C5H3AgBrNO3S (C2/c): calculated and measured properties

Volume: lab: 12.77 Å³/atom (296 K, diffraction) | calculated: r2SCAN+rVV10 12.16 Å³/atom